| Formula | Symmetry | System | experimental value | Functional | Remark | Result |
|---|---|---|---|---|---|---|
| Ba₅SnS₆ | C2/m | - | - | hybrid DFT (HSE06) | - | E_f -1.97 eV per atom |
| Ta₄CoSi (100) surface | I422 | 12.2-Å-thick slab | - | PBEsol+DMFT | - | largest persistent d-electron local moment in the paramagnet 0.140 Bohr magnetons; highest instantaneous on-site magnetic moment of the d electrons 1.462 Bohr magnetons; mass enhancement factor 1.060 |
| CaAl₂Se₄ | I422 | - | - | PET-MAD-S 1.6 (machine-learned potential) | - | average volume per atom 25.3 Å3/atom |
| Mg₂Ir₃Sb (10-10) surface | P-3m1 | 3.8-Å-thick slab | - | r2SCAN+SOC | - | theoretical band gap Eg 0.00 eV |
| Pb₂AlTaO₆ | Fm-3m | titanium atom occupying an aluminum lattice site (Ti_Al), 1/4 substitution | - | hybrid DFT (HSE06) | doubtful: the moment doesn't fit the electron count, so bands are partly filled on this k-mesh | theoretical width of the largest electronic gap close to EF 3.292 eV; theoretical occupied-unoccupied gap 0.000 eV; M_tot per cell 0.750 Bohr magnetons; highest spin magnetic moment among all atomic sites 0.370 Bohr magnetons |
| ordered SrHf₀.₇₅Ti₀.₂₅O₃ | P-1 | neutral strontium monovacancy (V_Sr) (8-fold site), calculated in a cell of 40 atoms | - | hybrid DFT (HSE06) | doubtful: a hybrid seldom loses a moment, so this one has probably kept a false state from its start | theoretical width of the largest electronic gap close to EF 2.975 eV; theoretical occupied-unoccupied gap 0.350 eV; M_tot per cell 0.000 Bohr magnetons; highest spin magnetic moment among all atomic sites 0.567 Bohr magnetons |
| Th₂Al₂C₃ | Pnnm | zirconium atom occupying a thorium lattice site (Zr_Th), 1/8 substitution | - | DFT (r2SCAN) | - | DOS near EF (about ±0.4 eV) 0.122 states/eV per atom |
| Zr3ZnO | Cmcm | (110) surface, 6.5 Å film | - | hybrid DFT (HSE06) | - | electron work function 3.44 eV |
| HfMoN2 | P-6m2 | - | - | PET-MAD-S 1.6 (machine-learned potential) | - | E_f -1.02 eV per atom |
| CdF₂ | P4₂/mnm | - | CdF2 (Fm-3m): volume = 13.03 Å³/atom (diffraction) | r2SCAN+SOC | - | average volume per atom 15.3 Å3/atom |
| Rh₂Cu₂Zn₃ (0001) surface | R-3m | 18.1-Å-thick slab | - | DFT (r2SCAN) | - | mean nearest-neighbor separation 2.491 Å; z_max − z_min of the slab's atomic positions 16.73 Å; minimum interatomic distance 2.384 Å |
| Ni₃Cu₃S₈ | R-3m | lithium atom occupying a copper lattice site (Li_Cu) (6-fold site), 1/6 substitution | - | DFT (r2SCAN) | - | DOS near EF (about ±0.4 eV) 0.575 states/eV per atom |
| RhPt (10-11) surface | R-3m | 9.4-Å-thick slab | - | r2SCAN+SOC | - | electron work function 5.37 eV |
| Mg5ZnO6 | R32 | B substituting for Zn, 1 in 4 | - | hybrid DFT (HSE06) | - | theoretical width of the largest electronic gap close to EF 4.321 eV; theoretical occupied-unoccupied gap 0.000 eV |
| TiWNiCu | P4mm | - | - | hybrid DFT (HSE06) | doubtful | E_f 0.09 eV per atom |
| ZrBr₂I₂ | P-1 | tantalum atom occupying a zirconium lattice site (Ta_Zr), 1/6 substitution | - | DD-r2SCANH | doubtful | theoretical width of the largest electronic gap close to EF 2.477 eV |
| LuAuSi | P-6m2 | Ga substituting for Si, 1 in 8 | - | DFT (r2SCAN) | - | ΔE_sub -0.28 eV |
| TiTaW₂ (110) surface | F-43m | 9.0-Å-thick slab | - | EAM (force field) | - | surface energy γ 2.08 J/m² |
| CaLa₂CSn | P2/m | gallium atom occupying a tin lattice site (Ga_Sn), 1/6 substitution | - | hybrid DFT (HSE06) | doubtful: it includes the strain energy of another functional's geometry | ΔE_sub 1.61 eV |
| Ti₅NbZn₆ | Immm | - | - | DFT (r2SCAN) | doubtful | VRH shear modulus G 65.86 GPa; Hill-averaged Young's modulus 167.4 GPa; νH 0.271; speed of sound (longitudinal, polycrystalline) 5.671 km s⁻¹; shear sound speed (polycrystalline) 3.179 km s⁻¹; θD from elastic constants 423.5 K |
| Ca2RuAg3O6 | C2/m | Zn substituting for Ag (3-fold site), 1 in 9 | - | r2SCAN+D3(BJ) | not the ground state; doubtful: it includes the strain energy of another functional's geometry | ΔE_sub -1.27 eV |
| Ba₂OsHO₆ | Cm | - | - | DFT (r2SCAN) | not the ground state | length of lattice vector a 8.006 Å; unit cell dimension b 9.054 Å; cell length c 5.479 Å |
| Sc₂Cr₂CSi₂ (100) surface | C2/m | 12.7-Å-thick slab | - | vdW-DF-cx | doubtful: it includes the strain energy of another functional's geometry | surface energy γ 2.93 J/m² |
| SrInB₂O₆ | R-3 | lead atom occupying an indium lattice site (Pb_In), 1/4 substitution | - | hybrid DFT (HSE06) | - | ΔE_sub 0.05 eV |